First-principles data

At the DFT (PBE) level, Mo replacing Mn in MnGa4 [R-3m, #166] (1 in 6) shows a density of states within about 0.4 eV of the Fermi level of 0.326 states/eV per atom, a spin polarisation near the Fermi level of 5.56 %, a net spin moment of the cell of 0.853 μB and a largest spin moment on one atom of 1.167 μB.
At the DFT (r2SCAN) level, Br replacing S in Mg2SSe [C2/m, #12] (under -2.4% of biaxial strain in the (11-20) plane ({110} on the underlying cubic axes), 1 in 9) (remark: doubtful: it includes the strain energy of another functional's geometry) shows a substitution energy of 2.24 eV.
According to DFT (PBE), the (11-20) facet of LuF3 [P-3m1, #164] (5.8 Å film) has an ionization potential of 7.76 eV.
According to DFT (PBE), HfTeH2 [P4/mmm, #123] has a volume of 21.0 Å³ per atom.
According to DFT (PBE), a (010) film of BaSrMg2 (about 8 Å thick (on the ordered crystal's own axes), with Ca for the outermost Ba) has a work function of 2.59 eV.
In the lab, bulk Sb (amorphous) shows a band gap of 0.1 eV. According to PBE+D3(BJ), the (10-11) surface of rhombohedral Sb [R-3m] (10.8 Å film) has a computed band gap of 0.00 eV.
At the SevenNet-0 (machine-learned potential) level, a neutral H interstitial defect in BaSrNb2O6 [P4/mmm, #123] (30-atom cell, from the pure elements) shows a defect formation energy of 1.02 eV.
At the rVV10 level, HfTaSe2Te2 [Pm, #6] shows a density of states within about 0.2 eV of the Fermi level of 0.455 states/eV per atom.
According to optB88-vdW, the (10-10) facet of Zr2NbN3 [P-3m1, #164] (8.3 Å film) has a density of states within about 0.2 eV of the Fermi level of 0.566 states/eV per atom.
In experiments on GaAs (F-43m), the ionisation energy is 5.56 eV. At the DFT (PBEsol) level, the (10-10) facet of WZ GaAs (6.9 Å film) shows an ionization potential of 5.01 eV.
According to MACE-MPA-0 (machine-learned potential), HfTiGe2Si2 [C2, #5] has a lowest optical phonon at the zone centre (negative if imaginary) of 106.7 cm⁻¹.
Measurements on GeS (Pnma) find an electron affinity of 4.11 eV (photoemission ionisation energy minus band gap). At the rev-vdW-DF2 level, a 2D sheet of orthorhombic GeS [Pnma, #62] (3 layers) shows an electron affinity of 3.75 eV.
At the PBE0@PBE level, a sheet of brucite MgH2O2 [P-3m1] (3 layers) shows an electron affinity of 0.52 eV.
According to DFT (PBE), the (11-20) surface of Ni4InSb [P-6m2] (6.4 Å film) has a surface energy of 1.04 J/m².
According to DFT (PBEsol), neutral Te on the Ga site in a sheet of GaTe (36-atom cell) (remark: doubtful) has a work function of 4.83 eV.
At the MEAM (force field) level, the (001) facet of PtNi2 [Immm, #71] (15.5 Å film) shows a surface energy of 1.71 J/m².
At the r²SCAN+rVV10 level, the (100) surface of CoNiB2 [Pmn21] (8.9 Å film) shows a density of states at the Fermi level of 0.533 states/eV per atom.
According to DFT (r2SCAN), MgCdS2 [P3m1] has a volume of 24.0 Å³ per atom.
According to PBE+D4, the (110) facet of CsCl [Pm-3m, #221] (8.4 Å film) has a surface energy of 0.24 J/m².
According to DFT (r2SCAN), W3Ge2Si4 [C2/m] has a lattice constant a of 12.15 Å, a lattice constant b of 4.598 Å, a lattice constant c of 4.578 Å, a density of 10.68 g/cm³, a mean distance to the nearest neighbour of 2.601 Å and a β of the conventional cell of 100.6 °.
According to DFT (PBE), delafossite AgInO2 [R-3m] has a bulk modulus of 108 GPa.
In experiments on Sn (A5, I41/amd), the work function is 4.31 eV (photoelectric). At the WC level, the (110) facet of beta-Sn [I41/amd, #141] (10.5 Å film) shows a work function of 4.22 eV.
According to DFT (PBEsol), Si5CGe4 [Imm2, #44] has an energy of formation of 0.13 eV per atom.
At the DFT (PBE) level, the (11-20) facet of hcp Pt (6.9 Å film) shows a mean distance to the nearest neighbour of 2.608 Å, a distance between the film's outermost nuclei of 5.195 Å and a shortest distance between two atoms of 2.598 Å.
According to vdW-DF-cx, a 2D sheet of HfZrS4 [P2/m, #10] (1 layer) (remark: doubtful: it includes the strain energy of another functional's geometry) has an energy of formation of -1.73 eV per atom.
At the PBE+D3(BJ) level, Bi2InSbTe6 [Pm, #6] shows an energy of formation of -0.20 eV per atom.
According to DFT-LDA, Zr2IrAuSn2 [R3m, #160] has an energy of formation of -0.74 eV per atom.
According to HSE06@PBE, the (10-10) facet of Cd3MgZn2O6 [P31m, #157] (10.1 Å film) has a computed smallest direct gap of 2.291 eV.
At the PBE+D3(BJ) level, a 2D sheet of Janus SnSSe (3 layers) (remark: doubtful) shows an electron affinity of 5.04 eV.
According to DFT (PBEsol), In3GaN2As2 [Fmm2, #42] has a mean distance from In to its 2 nearest neighbours of 2.256 Å.
At the DFT (PBE) level, MnNiAlSi [F-43m, #216] shows a net moment of 0.07 μB per atom.
At the PET-MAD-S 1.6 (machine-learned potential) level, Y3GaSc6N10 [Pm] shows a volume of 12.3 Å³ per atom.